With vdW-DF-cx, we obtain for Mg3ZnO4 [P4/nmm] (-0.75% biaxial strain in the (001) plane) a volume of 10 Å³/atom.
With r²SCAN, we obtain for Cs₄Ag₂PAs [Amm2] a lattice constant a of 6.424 Å, a lattice constant b of 11.10 Å, a lattice constant c of 8.087 Å, a density of 4.915 g/cm³, a mean distance to the nearest neighbour of 3.101 Å and a mean distance from Ag to its 2 nearest neighbours of 2.494 Å.
Calculations on yttrium oxyorthogermanate [Cmc2₁] (+2% (001) biaxial strain, out-of-plane dimension fixed) with PBEsol yield a static permittivity of 15.
With HSE06, we obtain for InZrCu₄ [F4̄3m] a calculated band gap of 0.0 eV.
With r²SCAN, we obtain for ScCuTe₂ [P4̄2₁m] a volume of 25 Å³/atom.
Calculations on BeZnS₂ [P4̄m2] (-1.5% uniaxial deformation along [001]) with PBEsol yield a volume of 16 Å³/atom.
With PET-OMat-S (machine-learned potential), we obtain for CsK₂I₃ [P3̄m1] a shear modulus (Hill average) of 4.79 GPa, a Young's modulus (Hill average) of 12.30 GPa, an elastic constant C11 of 15.37 GPa, an elastic constant C12 of 5.50 GPa, an elastic constant C13 of 7.46 GPa and an elastic constant C33 of 13.89 GPa.
Calculations on Pt3MgO6 [Cmmm] with r²SCAN (remark: without LO-TO splitting) yield a top optical phonon of 739 cm-1.
Calculations on LuAlSi₂ [P3̄m1] with HSE06 (remark: doubtful: it includes the strain energy of another functional's geometry) yield an energy of formation of -0.4 eV/atom.
With PET-OMAD-S+D3(BJ) (machine-learned potential), we obtain for WMoS₄ [P6̄m2] (-3% uniaxial deformation along [112̄0]) (remark: without LO-TO splitting) a top optical phonon of 478 cm-1.
Calculations on NbZr₃CN₃ [Pmm2] with MS1 yield a calculated band gap of 0.0 eV.
With WC, we obtain for AlB2-type manganese diboride a density of states within about 0.4 eV of the Fermi level of 0.268 states/eV per atom and a largest spin moment on one atom of 2.387 μB. As measured, MnB2 (P6/mmm) has an ordered moment of 2.6 μB (powder, for Mn, neutron diffraction).